Computed values

| formula | space group | system | functional | remark | theoretical band gap [eV] | measured |
|---|---|---|---|---|---|---|
| AgCNS | R3m | +1.5% uniaxial strain along [1-100], other dimensions held | DSH | - | 4.89 | AgCNS (C2/c): band gap = 3.4 eV (powder, nanostructure, diffuse reflectance) |
| InAl₆P₆As | R3m | on the lattice of GaAl6P6As | HSE06 | - | 1.70 | - |
| HfSnGe₂O₈ | P2/m | - | AM05 | - | 1.47 | - |
| tetradymite-type Bi₂Se₂Te | - | at 3 GPa | r2SCAN+rVV10 | - | 0.80 | Bi2Se2Te (alloy, R-3m) at ambient pressure: band gap = 0.25 eV (ARPES at 10-80 K) |
| PbSi5C6 | C222 | - | HLE16 | - | 2.09 | - |
| ordered Sn₀.₃Ge₀.₁Si₀.₆ | R3m | +3.38% shear strain between [0001] and [11-20] | HSEsol | - | 0.27 | - |
| Ba3Fe2PbSe9 | P-3m1 | - | LDA | - | 0.00 | - |
| LuCuO₂ (lutetium copper oxide) | R3̄m | +2% biaxial strain in the (10-10) plane | MS0 | - | 2.36 | - |
| SbSO | I4/mmm | +1% uniaxial strain along [110] | AM05 | - | 0.00 | - |
| GaAl7N4As4 | R3m | - | SOGGA11 | - | 0.00 | - |
| GaTeI | P1̄ | - | N12-SX | - | 1.42 | - |
| WTiGeSi₃ | P4/mmm | - | HSE06 | - | 0.00 | - |
| B19 VPt | - | +4.5% uniaxial strain along [001] | HSE06 | - | 0.00 | - |
| BaSe₃ (barium selenide) | P4̄2₁m | on the lattice of BaTe3 | PBE0 | - | 2.44 | unstrained BaSe3 (P-421m): band gap = 1.6 eV (powder, optical absorption edge) |
| Nb₂VIr intermetallic | Ama2 | - | r2SCAN | - | 0.00 | - |
| Ag₂Co₅ intermetallic | I4/mmm | - | r2SCAN | doubtful: it relaxed to a cell whose proportions differ from the given one's by over 8% | 0.00 | - |